Simulation summary

* orthorhombic Rb2PtSe2 (#71): hybrid DFT (HSE06) theoretical band gap 2.06 eV
* triclinic Li2Be(CO3)2 (#1): hybrid DFT (HSE06) theoretical band gap 6.52 eV
* orthorhombic SiAs (#38): hybrid DFT (HSE06) theoretical band gap 1.92 eV; vs experiment: SiAs (C2/m): band gap = 1.45 eV (powder, diffuse reflectance)
* orthorhombic Au4BrCl3 (#25): hybrid DFT (HSE06) theoretical band gap 2.69 eV
* rhombohedral LaAcTi2O6 (#155): DFT (r2SCAN) theoretical band gap 0.00 eV
* RbGeH3 (P21/m): hybrid DFT (HSE06) theoretical band gap 3.08 eV
* monoclinic CuZnBS3 (#9): hybrid DFT (HSE06) theoretical band gap 2.90 eV
* P4O6S2 (C2/c): r²SCAN+D4 theoretical band gap 3.50 eV
* AgSH (P213): hybrid DFT (HSE06) theoretical band gap 2.82 eV
* tetragonal Li2BaTe2 (#139): hybrid DFT (HSE06) theoretical band gap 2.03 eV
* K3Au(N3)2 (P-3m1): DD-RSH-CAM with spin-orbit coupling theoretical band gap 3.70 eV
* trigonal Cs3AuSn2O3 (#164): DD-r²SCANH with spin-orbit coupling theoretical band gap 2.29 eV
* monoclinic Zn3HfTaN5 (#4), start: r²SCAN: GW (G₀W₀@r²SCAN) theoretical band gap 3.61 eV
* KSnF5 (P4/mmm): r²SCAN+rVV10 theoretical band gap 5.26 eV
* Li3AcI6 (C2): hybrid DFT (HSE06) theoretical band gap 4.39 eV
* orthorhombic Ti2NbSi6 (#70): DFT (r2SCAN) theoretical band gap 0.00 eV